PBEsol run on SnSi2O6 (space group C2) (remark: doubtful: it includes the strain energy of another functional's geometry) finished: mixing enthalpy with respect to P3121 SiO2 and P3121 SnO2 = 10.86 meV per atom
PBE0@PBE run on germanium(II) iodide (space group R-3m) finished: calculated min. direct gap = 3.287 eV [experimental value: GeI2 (P-3m1): band gap = 2.59 eV (optical measurement)]
PBEsol run on HfTiGe2 (space group Amm2) finished: density of states within about 0.2 eV of the Fermi energy = 0.463 states/eV per atom, mean Fermi speed = 3.910 10⁵ m/s
PET-OMat-S+D3(BJ) (machine-learned potential) run on InGaSe2 (space group P3m1), sheet, 4 layers finished: energy of cleavage = 0.32 J/m^2